DFT results

## ordered PdSi0.25Ge0.75 in Pm
PBE results
volume: 16.2 Å^3/atom

## Cd8S7Se in P3m1
PBE0@PBE results
calculated Eg^dir: 2.469 eV

## ordered ScTa0.5Nb0.5Ru2Si2 in Pm, +1.12% shear, axes [001] and [100]
PBE results
density of states N(E) averaged over approximately EF ± 0.4 eV: 0.571 states/eV per atom
E_strain: 0.509 meV/atom
shear stress: 0.927 GPa

## HfNb2TiO8 in Pm, at 4 GPa
r2SCAN results
calculated electronic band gap: 0.00 eV

## Ba2ScNbO6 in P4/mmm
PBEsol results
remark: doubtful
electron band mass: 0.43 mₑ

## In3P2As in P3m1, +0.75% biaxial strain in the (0001) plane
LDA results
remark: doubtful: the gap is so narrow that the bands may be crossed or inverted
calculated electronic band gap: 0.14 eV

## tetragonal germania, -0.75% uniaxial strain parallel to [001]
PBEsol results
minimum optical phonon frequency ω_min at the Γ point (imaginary modes negative): 148.1 1/cm
direction-averaged optical dielectric constant: 4.367
mean long-wavelength refractive index: 2.090
lab value: unstrained GeO2 (P42/mnm): electronic permittivity 4.1 (in the basal plane); unstrained GeO2 (tetragonal, rutile, P42/mnm): refractive index 2.05

## Ga2AlAs3 in C222_1
GFN1-xTB (tight binding) results
Voigt–Reuss–Hill shear modulus: 28.60 GPa
Young's modulus E in the Hill approximation: 73.89 GPa
largest normal-mode wavenumber at the simulation cell's Brillouin-zone center: 332.5 1/cm
E − E(I-4m2 ordering): -4.836 meV/atom
Poisson's ratio (Voigt–Reuss–Hill average): 0.292
Vickers hardness (empirical model): 4.319 GPa